Computed values

Compound, Symmetry, Case, Functional, Remark, Result, experiment
Cd16ReSi15N32, "P1, #1", -, r2SCAN meta-GGA, the magnetic order is undecided, net magnetic moment μ 0.02 μB/atom, -
SnTe2, I4/mcm, (111) surface, r2SCAN+rVV10, -, vacuum work function 4.91 eV, -
SrSn(PO4)2, C2/c, -, HSE06 hybrid DFT, -, cell volume per atom 13.5 Å³ per atom, "volume = 13.23 Å³/atom (293 K, diffraction)"
BiAl(BO3)2, C2, -, HSEsol, -, net magnetic moment μ 0.00 μB/atom, -
eta-AuSn4, "Ccce, #68", -, r2SCAN meta-GGA, -, D_calc 8.76 g cm⁻³; decomposition energy ΔE_d (compound minus competing phases) 85 meV/atom; cohesive energy E_c 3.27 eV per atom; total DOS at the Fermi energy 0.43 per eV per atom, "AuSn4 (η, PtSn4 type, Aea2): density = 9.2 g/cm³"
B19 Mg0.5Cd0.5(100) surface, -, -, r2SCAN meta-GGA, -, vacuum work function 4.01 eV, -
Er5As4Se, "Immm, #71", -, r2SCAN+rVV10, 4f moments left out, net magnetic moment μ 0.00 μB/atom, -
Y4BiSe2 (yttrium bismuth selenide), "Cmcm, #63", -, r2SCAN meta-GGA, -, D_calc 6.30 g cm⁻³; decomposition energy ΔE_d (compound minus competing phases) 20 meV/atom; cohesive energy E_c 4.86 eV per atom; total DOS at the Fermi energy 0.45 per eV per atom, -
Ni2GaSbO6, "R3, #146", -, r2SCAN meta-GGA, -, shear elastic modulus 93 GPa; Young's modulus 243 GPa, -
ScOsP, R3, -, HSE06 hybrid DFT, -, computed VBM–CBM gap 0.00 eV, -
intermetallic TmCuGa3, "I4mm, #107", -, r2SCAN meta-GGA, -, shear elastic modulus 55 GPa; Young's modulus 140 GPa, -
PdAuO2 (palladium gold oxide), "C2/m, #12", -, r2SCAN meta-GGA, -, formation energy per atom -0.34 eV per atom, -
Fe5Co4Ge (iron cobalt germanide), "C2/m, #12", -, r2SCAN meta-GGA, -, net magnetic moment μ 2.06 μB/atom, -
Ga3Nb12SbO36, "Cm, #8", -, r2SCANh, -, computed VBM–CBM gap 3.04 eV, -
Ca16HfGe15O48, P-1, (01-1) surface, r2SCAN meta-GGA, -, surface energy 1.37 J/m2, -
VCu2, Cmme, -, r2SCAN meta-GGA, -, cell volume per atom 12.1 Å³ per atom, -
NaSrYWO6(110) surface, "F-43m, #216", -, r2SCAN meta-GGA, -, surface energy 1.24 J/m2, -
AgHg2O2(NO3), "Pnma, #62", -, r2SCAN+D4, -, formation energy per atom -0.39 eV per atom, -
Zr4Ir7Ge6 (zirconium iridium germanide), "Im-3m, #229", (111) surface plane, RPBE, -, adsorption energy of intact N2 (RPBE) -0.31 eV, -
Pb8Sn7TaTe16, Cm, (11-1) surface, r2SCAN+rVV10, -, surface energy 0.42 J/m2, -
MgCl2·2H2O, "C2/m, #12", -, r2SCAN+rVV10, -, cell volume per atom 12.2 Å³ per atom, "volume = 12.65 Å³/atom (298 K, diffraction)"
CsAuSiSe3, "C2/m, #12", -, r2SCAN+rVV10, -, net magnetic moment μ 0.00 μB/atom, -
T1-Mo5Si3(210) surface, -, -, DFT (PBEsol), -, surface energy 2.77 J/m2, -
ordered CuGa0.5Al0.5S2, "I-4, #82", N in an interstitial position (N(i)), "the study of a defect (r2SCAN, against HSE06's band edges)", -, "E_form (mid-gap Fermi level, growth conditions favoring the defect) 3.34 eV; interstitial formation energy at mid-gap (elemental reference) 2.31 eV", -
OsGe (osmium germanide), "P213, #198", -, r2SCAN meta-GGA, -, shear elastic modulus 73 GPa; Young's modulus 194 GPa, -
CaGeO3 wollastonite, -, -, r2SCAN meta-GGA, -, energy of the self-trapped hole level above the valence band maximum 2.05 eV; stabilisation energy of the self-trapped hole relative to the delocalised hole 0.74 eV, -
K3Zn2O4 (potassium zinc oxide), "C2/c, #15", (100) surface plane, the study of adsorption in HSE06 (starting from r2SCAN's structures), -, HSE06 adsorption energy of H -2.52 eV, -
ordered In0.5Ga1.5O3, "P-1, #2", Cu in an interstitial position (Cu(i)), "the study of a defect (r2SCAN, against HSE06's band edges)", -, "E_form (mid-gap Fermi level, growth conditions favoring the defect) 1.00 eV; interstitial formation energy at mid-gap (elemental reference) 1.00 eV", -
Ba8Sr7Bi8MgIn8O48, P1, (01-2) surface, r2SCAN meta-GGA, may be polar, surface energy 1.14 J/m2, -
KMo3Se3 (potassium molybdenum selenide), "P63/m, #176", (21-30) surface plane, r2SCAN meta-GGA, -, surface energy 0.23 J/m2, -
Zn2BeO3 (zinc beryllium oxide), "Cmc21, #36", -, "r2SCAN+rVV10, averaged at 300 K", -, mean hole effective mass m_h* 1.72 m₀, -
CrB-type NiB(100) surface, -, -, r2SCAN meta-GGA, "on (100), next to B and Ni, at a higher saddle than the lowest, with the bond at 1.20 Å", "E_TS(N2 dissociation, r²SCAN) 1.017 eV", -